hexagonal gallium(III) nitride, under biaxial strain of +1.2% in the (0001) plane | DFT-PBE | mean atomic volume: 12.0 Å³ per atom [experiment: unstrained GaN (P63mc): volume 11.52 Å³/atom (diffraction)]
titanium niobium tungsten carbide (TiNbWC3) (space group P3m1, trigonal) | DFT-PBEsol | mean atomic volume: 10.4 Å³ per atom
MgZn4S5 (space group I-4) | PET-MAD-S 1.6 (machine-learned potential) | mean atomic volume: 20.2 Å³ per atom
ordered InP0.25As0.75 (space group I-42m, tetragonal) | PET-OMAD-S (machine-learned potential) | mean atomic volume: 27.5 Å³ per atom
PtCu5 intermetallic (space group P-3m1, trigonal) | EAM (force field) | mean atomic volume: 12.2 Å³ per atom
Pt2NiCu3 intermetallic (space group P-3m1, trigonal), under biaxial strain of -2% in the (0001) plane | MACE-MPA-0 (machine-learned potential) | mean atomic volume: 13.1 Å³ per atom
calcium zinc antimonide (CaZn2Sb2) (space group P-3m1, trigonal) | PET-MAD-S 1.6 (machine-learned potential) | mean atomic volume: 25.5 Å³ per atom [experiment: volume 25.50 Å³/atom (diffraction)]
tantalum niobium carbide (Ta6NbC7) (space group Immm, orthorhombic), under biaxial strain of +0.5% in the (001) plane | MACE-MPA-0 (machine-learned potential) | mean atomic volume: 11.3 Å³ per atom